B2 RhMg
functional: PBEsol
density: 7.208 g cm⁻³
⟨dNN⟩: 2.670 Å
cell parameter a: 3.083 Å
average Mg-site bond length (8 nearest neighbors): 2.670 Å
experiment: a = 3.099 Å (X-ray powder diffraction)

bcc tantalum, -1.5% biaxial strain in the (001) plane
functional: PBEsol
density: 17.21 g cm⁻³
⟨dNN⟩: 2.831 Å
shortest Ta nearest-neighbour distance: 2.831 Å
longest Ta–X distance (X = first-shell neighbor): 2.831 Å
ε⊥ (normal to the (001) plane): 1.870 %
experiment: unstrained Ta (cubic, Im-3m): density 16.6 g/cm³

rock-salt YAs [Fm-3m], -4.5% biaxial strain in the (001) plane
functional: PBEsol
density: 6.213 g cm⁻³
⟨dNN⟩: 2.745 Å
shortest Y nearest-neighbour distance: 2.745 Å
longest Y–X distance (X = first-shell neighbor): 2.905 Å
ε⊥ (normal to the (001) plane): 1.079 %
experiment: unstrained YAs (cubic, Fm-3m): density 5.59 g/cm³

CsCl-type MgAg, +0.8% biaxial strain in the (110) plane
functional: PBEsol
density: 6.130 g cm⁻³
⟨dNN⟩: 2.842 Å
shortest Mg nearest-neighbour distance: 2.842 Å
longest Mg–X distance (X = first-shell neighbor): 2.867 Å
ε⊥ (normal to the (110) plane): -0.526 %
experiment: unstrained MgAg (beta', Pm-3m): density 6.05 g/cm³ (single crystal, 250 K)

TiRuAl2 [F-43m, cubic]
functional: r2SCAN
density: 5.888 g cm⁻³
⟨dNN⟩: 2.649 Å
cell parameter a: 6.117 Å
average Ti-site bond length (12 nearest neighbors): 2.785 Å

ordered Sc0.5Al0.5N [P4/nmm, tetragonal]
functional: r2SCAN
density: 4.143 g cm⁻³
⟨dNN⟩: 2.007 Å
cell parameter a: 3.081 Å
c lattice constant: 8.440 Å
average Al-site bond length (6 nearest neighbors): 2.115 Å

L10 TiGa [P4/mmm, tetragonal]
functional: PBEsol
density: 6.462 g cm⁻³
⟨dNN⟩: 2.774 Å
cell parameter a: 2.777 Å
c lattice constant: 3.919 Å
average Ga-site bond length (12 nearest neighbors): 2.775 Å

AlNbCO [P3m1, trigonal]
functional: PBEsol
density: 4.943 g cm⁻³
⟨dNN⟩: 1.949 Å
cell parameter a: 3.184 Å
c lattice constant: 5.661 Å
average O-site bond length (4 nearest neighbors): 2.000 Å